First-principles data

- lonsdaleite (C) (space group P63/mmc): rSCAN computed E_gap 3.58 eV; vs experiment: C (diamond, Fd-3m): band gap 5.48 eV (298 K)
- ZrTi2PbO6 (space group R32): PBEsol total magnetic moment per atom 0.17 Bohr magnetons per atom
- ordered Pb3Hg0.5Zn0.5S4 (space group P2/m): optB88-vdW hole eff. mass (directional harmonic avg.) 0.467 m_0
- Bi2Ag3K3 (space group P-6m2): PBEsol volume per atom 30.4 Å3/atom
- Hf2Zn (space group I4/mmm): PBE c13 94.98 GPa, c33 137.4 GPa, c44 97.30 GPa, direction-averaged Drude plasma frequency 4.248 eV, intraband plasma frequency ω_p (E ∥ ab) 4.621 eV, Drude plasma frequency for light polarized along c 3.382 eV
- PtKCsCl3Br3 (space group R3m), lattice parameters set to CsRbPtCl3Br3 values: PBE c33 16.12 GPa, c44 3.47 GPa
- La2LuAlO6 (space group Pm): HSE03 computed minimum direct band gap 4.654 eV
- Ca2Ta2O7 (space group Fd-3m): MACE-MPA-0 (machine-learned potential) volume per atom 13.4 Å3/atom; vs experiment: volume 12.67 Å³/atom (diffraction)
- HfCo3Cs2F12 (space group R-3m): PBE+U formation energy from the elements -3.05 eV per atom
- GeSi5 (space group P3m1): PBE0 computed E_gap 2.01 eV
- In5GaP6 (space group Pm), on the lattice of In5GaAs6: PBE mean nearest-neighbour distance 2.611 Å, average P-site bond length (4 nearest neighbors) 2.650 Å
- Al2Ga3InN6 (space group Cm): SCAN computed E_gap 2.10 eV
- La-123 (La-123), (001) in-plane biaxial strain of +2%: PBEsol (remark: doubtful) average DOS within approximately ±0.4 eV of the Fermi level 0.398 states/eV per atom, strain energy E_s 8.196 meV/atom
- AlSc2N3 (space group C2/m), -3% axial strain in the [100] direction: PBEsol longest center-to-vertex distance in the N coordination polyhedron 2.267 Å, mean transverse normal strain 0.614 %
- 2H-gallium phosphide: GLLB-SC effective mass of electrons 0.19 m_0; vs experiment: GaP (F-43m): electron mass 0.35 m_e (298 K)
- CuPt-ordered Ga0.5Al0.5As, +3.6% strain along [0001], no Poisson relaxation: GFN1-xTB (tight binding) (remark: without LO-TO splitting) highest phonon wavenumber at q = 0 (without LO–TO splitting) 305 cm-1
- GeO (space group P4/nmm): HSEsol computed E_gap 1.42 eV
- bismuth nickelate (space group P-1): r2SCAN total magnetic moment per atom 0.00 Bohr magnetons per atom
- Mg2Cu2SiGeO8 (space group Imm2), +1.2% biaxial strain in the (100) plane: MACE-MPA-0 (machine-learned potential) strain energy E_s 2.807 meV/atom, direction-averaged in-plane stress σ_ip (positive for tension) 3.627 GPa
- Cs4Cr2S5 (space group Cm): PET-OMat-S (machine-learned potential) Hill shear modulus 3.94 GPa, aggregate Young's modulus Y (VRH) 10.59 GPa, ν_H 0.343, polycrystalline longitudinal sound velocity 2.392 km/s, transverse elastic wave velocity in the polycrystal 1.170 km/s, Debye temperature derived from elastic moduli 112.8 K
- NiAs-type SnCu (space group P63/mmc), -4.5% uniaxial strain along [0001], other dimensions held: PBEsol frequency of the lowest Γ-point optical mode (negative values denote imaginary frequencies) 125.5 cm-1
- ordered Zr0.25Hf0.75O2 (space group C2/m), pressurized to 6 GPa: PBE effective mass of electrons 0.80 m_0
- zirconium dioxide (space group P4_2/nmc), +1% axial strain in the [110] direction: MACE-MPA-0 (machine-learned potential) strain energy E_s 1.401 meV/atom, axial stress under uniaxial loading (tensile positive) 3.813 GPa
- iron aluminate spinel, +2% axial strain in the [110] direction: rSCAN total magnetic moment per atom 0.00 Bohr magnetons per atom